r2SCAN run on cubic titanium hydride, +2% equibiaxial strain in (001), other strain components zero finished: resistivity–mean free path product in the basal plane = 12.00 10⁻¹⁶ Ω m², ρ0 × λ (∥ c) = 13.91 10⁻¹⁶ Ω m², strain energy per atom = 4.599 meV per atom, average in-plane stress (tensile positive) = 5.089 GPa
r2SCAN run on ordered Sn0.5Ge0.5 in F-43m, ε_biax = +1.6% in the (001) plane finished: cell volume per atom = 29.3 Å3/atom
PBEsol run on AgNO3 in R-3c finished: bulk modulus K = 47 GPa [measured: AgNO3 (Pbca): bulk modulus = 28.8 GPa]
PBEsol run on Föppl-structure lithium peroxide, pressurized to 6 GPa (remark: without LO-TO splitting) finished: maximum zone-center phonon frequency (no LO-TO splitting) = 844 cm⁻¹ [measured: LiO (P63/mmc) at ambient pressure: highest zone-centre phonon = 788 cm⁻¹ (powder, Raman)]
PBE run on alpha-quartz SiO2 in P3121, +1% biaxial strain in the (0001) plane finished: strain energy per atom = 0.545 meV per atom, average in-plane stress (tensile positive) = 0.793 GPa
LDA run on ordered Hg0.5Zn0.5Se in P3m1 finished: C44 = 17.87 GPa, Poisson's ratio from the Hill-averaged bulk and shear moduli = 0.353, longitudinal sound velocity vl (polycrystalline) = 3.516 km/s, polycrystalline shear wave velocity = 1.674 km/s, Debye temperature (elastic) = 192.8 K
PBEsol run on NaNCO in R3m, ε_biax = -1.5% in the (0001) plane finished: calculated direct gap Eg,dir = 4.573 eV
GW (G0W0@PBE) run on LiZnP in F-43m finished: calculated direct gap Eg,dir = 2.379 eV
HSE03 run on w-boron nitride in P6_3mc, strained +1.5% in shear between [1-100] and [0001] finished: calculated band gap = 6.25 eV [measured: unstrained BN (hexagonal, P63/mmc): band gap = 5.97 eV (single crystal)]
PBEsol run on B1 sodium iodide finished: cell volume per atom = 32.7 Å3/atom [measured: volume = 33.90 Å³/atom (diffraction)]
LDA run on CrB-type calcium monosilicide in Cmcm, pressurized to 6 GPa finished: mean density of states in a window of roughly ±0.2 eV centred on EF = 0.458 states/eV per atom
r2SCAN run on MgZnO2 in P3m1 finished: cell volume per atom = 11.8 Å3/atom